{"compound": "Hg2Zn3Se4Te", "space_group": "Imm2, no. 44", "system": "(010)-oriented surface, 4.2 Å film", "method": "GAM", "calculated smallest direct gap [eV]": 0.960}
{"compound": "InSb3S6", "space_group": "P21/m", "system": "sheet, 1 layer", "method": "rVV10", "calculated smallest direct gap [eV]": 1.309}
{"compound": "PbTiO3", "space_group": "C2/m, no. 12", "method": "SOGGA", "calculated smallest direct gap [eV]": 2.547}
{"compound": "Li9BiSb2", "space_group": "Immm, no. 71", "method": "TASK", "calculated smallest direct gap [eV]": 2.001}
{"compound": "InGaS2", "space_group": "Cm, no. 8", "method": "r2SCAN+D3(BJ)", "remark": "doubtful: it relaxed to a cell whose proportions differ from the given one's by over 8%", "calculated smallest direct gap [eV]": 2.346}
{"compound": "Zn6S5Se", "space_group": "C2", "system": "(100) surface, 11.5 Å film", "method": "HSE12", "calculated smallest direct gap [eV]": 3.641}
{"compound": "LaScO3", "space_group": "P21/m", "method": "HISS+SOC", "calculated smallest direct gap [eV]": 6.103, "measured": "LaScO3 (Pnma): band gap 6.0 eV (onset of optical conductivity)"}
{"compound": "Ge3Si", "space_group": "Pmm2, no. 25", "system": "(010)-oriented surface, 6.5 Å film, hydrogen-capped", "method": "mBEEF", "calculated smallest direct gap [eV]": 1.346}
{"compound": "InSb5Te9", "space_group": "Cm, no. 8", "system": "sheet, 1 layer", "method": "HSE06+D3", "calculated smallest direct gap [eV]": 1.067}
{"compound": "LaTaN2O", "space_group": "P2_1/m, no. 11", "system": "(010)-oriented surface, 5.8 Å film", "method": "HSE06", "calculated smallest direct gap [eV]": 3.385, "measured": "bulk LaTaN2O (alloy, Imma): band gap 2.0 eV (optical measurement)"}
{"compound": "KPbP", "space_group": "P63mc", "system": "(11-20) surface, 6.2 Å film", "method": "HSE06", "calculated smallest direct gap [eV]": 1.047}
{"compound": "HgI2", "space_group": "I4_1/amd, no. 141", "method": "HSE06+D3", "calculated smallest direct gap [eV]": 2.243, "measured": "HgI2 (tetragonal, P42/nmc): band gap 2.13 eV (300 K, direct)"}